First-principles data

With PBEsol, we obtain for AlBN2 (P-4m2) (at p = 2 GPa) an atomic volume of 8 Å³ per atom. Measurements on BaSiN2 (Cmce) find an optical gap of 4.1 eV (roughly, at an unstated temperature). With HSE06, we obtain for BaSiN2 (I-42d) a calculated E_g (direct) of 3.625 eV. With PBEsol, we obtain for In5Al3P8 (R3m) (remark: without LO-TO splitting) a highest optical phonon frequency at Γ of 452 cm-1. With evGW0@r2SCAN, we obtain for NaLiAg2HfS4 (P-42m) ((001) plane strained biaxially by +1%) a calculated E_g (direct) of 3.953 eV. Calculations on double perovskite Ba2HoSbO6 with HSE06 (remark: not the ground state; doubtful: the run may have ended in a false, metastable or unconverged electronic or spin state) yield a maximum local spin moment of 3.881 Bohr magnetons. With MS-PBEl, we obtain for VMoSi3Ge (Cm) a D(E) averaged from about 0.4 eV below to about 0.4 eV above E_F of 0.335 states/eV per atom. Calculations on Y4HfZrZn6 (C2/m) with PBEsol (remark: without LO-TO splitting) yield a highest optical phonon frequency at Γ of 187 cm-1. With PBEsol, we obtain for Y3GaAl2N6 (P3m1) a static ε_r of 13.